DFT-HSE06 run on ScAgSe2 (space group No. 160), ε_[0001] = +3%, uniaxial finished: calculated smallest direct gap = 2.096 eV
DFT-PBEsol run on LuSbS (space group No. 139) finished: elastic constant C33 = 168.0 GPa, elastic constant C44 = 32.55 GPa, Poisson's ratio (Hill average) = 0.290, longitudinal speed of sound in a polycrystal = 4.069 km/s, transverse speed of sound in a polycrystal = 2.214 km/s, elastic Debye temperature = 261.4 K
PET-OMAD-S (machine-learned potential) run on Cs2LiRhCl6 (space group P-3m1) finished: lowest optical phonon at the zone centre (negative if imaginary) = 40.26 cm⁻¹
HSE06+D3(BJ) run on alpha-HgS, (11-20)-plane biaxial strain: +1.6% finished: lowest optical phonon at the zone centre (negative if imaginary) = 32.05 cm⁻¹
DFT-r2SCAN run on Mg2NBr (space group No. 166) finished: calculated smallest direct gap = 2.828 eV
DFT-r2SCAN run on Tl2PtCl6 (space group No. 225) finished: volume = 26.3 Å³ per atom [lab value: volume 25.79 Å³/atom (diffraction)]
DFT (LDA) run on Ga2AsSb (space group No. 156), ε_[11-20] = -1.2%, uniaxial finished: calculated band gap = 0.00 eV [lab value: unstrained GaAs0.5Sb0.5 (alloy, F-43m): band gap 0.81 eV]
optPBE-vdW run on MgCd3SeTe3 (space group No. 25), ε_[010] = -1%, uniaxial finished: volume = 34.1 Å³ per atom
MACE-MPA-0 (machine-learned potential) run on Ca4NPTe (space group No. 63) finished: formation energy = -1.21 eV per atom
vdW-DF2 run on TaPd2Ni (space group No. 123), (001)-plane biaxial strain: -1.2% finished: lowest optical phonon at the zone centre (negative if imaginary) = 87.34 cm⁻¹
DFT-HSE06 run on Nb2Mo3Al (space group No. 166) finished: calculated band gap = 0.00 eV
DFT (LDA) run on IrGe (space group P213) (remark: without LO-TO splitting) finished: highest zone-center phonon frequency = 231 cm⁻¹